Computed values

As measured, SnSSe (alloy, P-3m1) has a band gap of 1.59 eV (nanostructure, diffuse reflectance). According to HSE03, SnSSe (space group P2₁/m) has a theoretical band gap of 1.12 eV. At the HSE06@PBE level, an ordered In₀.₅Ga₀.₅As₀.₅P₀.₅(010) slab (space group Pmc2₁) (7.2 Å film) shows a theoretical band gap of 1.65 eV. At the HSE06+D3(BJ) level, AgBiAsI (space group R3m) (remark: doubtful: the cells may differ in a second way, such as a distortion that only some of them made, so their differences needn't come from the stated change) shows a theoretical band gap of 0.53 eV. According to r2SCAN, a MgSnAs₂(11-20) slab (space group R3m) (4.3 Å film) has a theoretical band gap of 1.53 eV. According to HSE06@PBE, an ordered CdSe₀.₅Te₀.₅(11-20) slab (space group P3m1) (4.5 Å film) has a theoretical band gap of 2.86 eV. At the r2SCANh+D4 level, the (010) surface of Ag2O3 (space group Fdd2) (12.9 Å film) (remark: doubtful: the step to a band edge, which was taken from another method's bands, may not hold here) shows a theoretical band gap of 1.07 eV. According to HSE06@PBE, a GaAl₂P₃(010) slab (space group Imm2) (11.6 Å film) has a theoretical band gap of 1.93 eV. According to r2SCAN+rVV10, a MgPb(100) slab (space group Pmma) (8.0 Å film) has a theoretical band gap of 0.00 eV. According to PBE, a PtPdSi(110) slab (space group F-43m) (8.1 Å film) has a theoretical band gap of 0.00 eV. Measurements on LaRhSi3 (I4mm) find a band gap of 0 eV (tI10 (BaNiSn3 type), a metal, no gap). According to rVV10, LaRhSi3 (space group I4mm) has a theoretical band gap of 0.00 eV. According to PBEsol, ordered Sn₀.₅Si₀.₅O₂ (space group P-42₁m) has a theoretical band gap of 1.82 eV. According to TPSS, a ZnCl₂(100) slab (space group Pna2₁) (9.6 Å film) has a theoretical band gap of 3.59 eV. According to PBEsol, the (010) surface of SnSi2N4 (space group P21/m) (6.1 Å film) has a theoretical band gap of 0.76 eV. In experiments on bulk Cu (Fm-3m), the band gap is 0 eV (a metal, no gap). According to rVV10, a fcc Cu(001) slab (10.9 Å film) has a theoretical band gap of 0.00 eV. According to HSE06, a half-Heusler ScAuSn(110) slab (space group F-43m) (11.3 Å film) has a theoretical band gap of 0.00 eV. Measurements on bulk Zr0.5Ti0.5O2 (alloy, Pbcn) find a band gap of 3.65 eV (diffuse reflectance at room temperature). According to HSE06, an ordered Zr₀.₅Ti₀.₅O₂(100) slab (space group I-4m2) (7.8 Å film) has a theoretical band gap of 4.49 eV. As measured, WSSe (P3m1) has an optical gap of 1.89 eV (film, 1 layer, 4 K, reflectance contrast and photoluminescence). According to PBE0@PBE, a sheet of 2H-WSSe (space group P63mc) (1 layer) has a theoretical band gap of 2.96 eV. At the PBE level, TaMoN₂ (space group P6₃/mmc) shows a theoretical band gap of 0.00 eV. Experimentally, bulk Te (P3121) has a band gap of 0.33 eV (298 K). At the HSE06 level, a Te(0001) slab (space group P3₁21) (4.0 Å film) shows a theoretical band gap of 0.00 eV. At the PBEsol level, a thin film exposing the (11-20) face of ScYN₂ (about 8 Å thick) shows a theoretical band gap of 1.21 eV. At the PBEsol level, a Zr₂TiC₃(001) slab (space group Immm) (19.5 Å film) shows a theoretical band gap of 0.00 eV. According to revPBE, a PdInSn(11-20) slab (space group P3m1) (5.1 Å film) has a theoretical band gap of 0.00 eV. At the PBE+D3(BJ) level, AgInI4 (space group P2/m) shows a theoretical band gap of 0.53 eV. According to PBE, InAlS₃ (space group R32) has a theoretical band gap of 1.58 eV. At the r2SCAN+rVV10 level, a free-standing 2D crystal of HfPtS₄ (space group P2/m) (1 layer) (remark: doubtful: the cell's symmetry or starting geometry may have kept it from a lower structure) shows a theoretical band gap of 1.12 eV. At the HSE06 level, LaSiGeTaO8 (space group I-4m2) shows a theoretical band gap of 4.70 eV. According to PBE+D4, InGa₂AsSb₂ (space group P3m1) has a theoretical band gap of 0.00 eV. At the PBE+D3 level, a (001) film of CdO (about 12 Å thick, with Sr for the outermost Cd) shows a theoretical band gap of 0.68 eV. At the optB88-vdW level, a thin film exposing the (010) face of ordered CaSn₀.₅Ge₀.₅ (about 9 Å thick (on the ordered crystal's own axes), with Sr for the outermost Ca) shows a theoretical band gap of 0.00 eV. According to PBE, RbGa₃ (space group I-4m2) (remark: doubtful: the k-points may have missed a band edge, or a crossing of bands) has a theoretical band gap of 0.26 eV. According to optB86b-vdW, ScAlAs₂ (space group R-3m) has a theoretical band gap of 0.00 eV. According to PBE+SOC, a thin film exposing the (001) face of IrCoSi₂ (about 9 Å thick, with Pt for the outermost Ir) has a theoretical band gap of 0.00 eV.